We ran CHGNet 0.3.0 (machine-learned potential) on rutile cobaltous fluoride and found that its bulk modulus is 79 GPa. Measurements on it find a bulk modulus of 102 GPa. We ran SevenNet-0 (machine-learned potential) on CuZnO2 [P3m1] and found that its arithmetic mean of the Voigt and Reuss shear moduli is 22.69 GPa, its E_VRH is 64.12 GPa, its second-order elastic constant C11 is 160.7 GPa, its second-order elastic constant C12 is 123.3 GPa, its second-order elastic constant C13 is 96.67 GPa and its second-order elastic constant C33 is 157.9 GPa. When NbMoS4 [P-6m2, No. 187] is calculated with PET-OMat-S (machine-learned potential) (remark: doubtful: it includes the strain energy of another functional's geometry), the formation enthalpy is -0.93 eV/atom. We ran LDA on InScAsCl [R3m, No. 160] (at 8 GPa) (remark: doubtful) and found that its directionally averaged hole effective mass (harmonic mean) is 0.810 mₑ. We ran PBEsol on NbP (niobium monophosphide) [I41md, No. 109] (remark: without LO-TO splitting) and found that its highest optical phonon frequency at Γ is 391 cm^-1. As measured, NbP (I41md) has a highest zone-centre phonon of 389.2 cm⁻¹ (non-centrosymmetric body-centred tetragonal (NbAs type), single crystal, 300 K, polarized micro-Raman). When Hf4Sn2SiGeO16 [P-4m2, No. 115] (-1.6% uniaxial strain along [110]) is calculated with BLYP, the calculated band gap is 3.35 eV. We ran PBE0 on Hf2ZrSe6 [P-3m1, No. 164] (+1.2% biaxial strain in the (0001) plane) and found that its calculated min. direct gap is 2.333 eV. We ran PW91 on BaSrZrTiO6 [Pmm2, No. 25] (remark: doubtful) and found that its directionally averaged hole effective mass (harmonic mean) is 1.255 mₑ.